Calculated properties

| Crystal | Symmetry | experiment | Theory | Mean atomic volume [Å³/atom] |
|---|---|---|---|---|
| BaFe2O4 | Cmc21 | volume = 15.47 Å³/atom (diffraction) | DFT (r2SCAN) | 15.4 |